trigonal InCsI2 (space group P-3m1), (10-10) face, t_film = 17.9 Å by HSE06@PBE → E_vac − E_CBM 2.53 eV
rhombohedral ordered Ge0.25Si0.75 (space group R3m), (11-20) face, H-capped slab of thickness 7.8 Å by rev-vdW-DF2 → E_vac − E_CBM 3.64 eV
tungstenite (WS2) (space group P63/mmc), two-dimensional (2D) nanosheet, layer count 3 by PW91 → E_vac − E_CBM 4.04 eV [experiment: WS2 (R3m): electron affinity 3.62 eV (film, 1 layer, inverse photoemission with UPS)]
ZrO2, (010)-oriented film, ≈10 Å thick, O → Se substitution at the outermost O sites by AM05 → E_vac − E_CBM 4.55 eV
KSbSe2 (space group P2/c), (001) surface, 18.8 Å film by HSE06@PBE → E_vac − E_CBM 3.62 eV
BiAsSeTe2, two-dimensional (2D) nanosheet by r²SCAN (remark: doubtful) → E_vac − E_CBM 4.87 eV
SnS (space group Pnma), (110) surface, 7.5 Å film by DFT-LDA → E_vac − E_CBM 4.38 eV [experiment: SnS (Pnma): electron affinity 3.65 eV (single crystal, 300 K, XPS and IPES)]
orthorhombic HInO2 (space group Pmn21), (100) face, t_film = 4.9 Å by revPBE → E_vac − E_CBM 4.23 eV
rhombohedral Cu3InO2 (space group R-3m), (0001) face, t_film = 6.5 Å by BLYP → E_vac − E_CBM 3.53 eV
rhombohedral InNaSe2 (space group R-3m), (11-20) face, t_film = 7.9 Å by GGA-PBEsol → E_vac − E_CBM 3.65 eV
trigonal NaK2Cl3 (space group P-3m1), (11-20) face, t_film = 6.5 Å by GGA-PBE → E_vac − E_CBM 1.67 eV
tetragonal SrC2, (110) face, t_film = 11.6 Å by GGA-PBE → E_vac − E_CBM 2.89 eV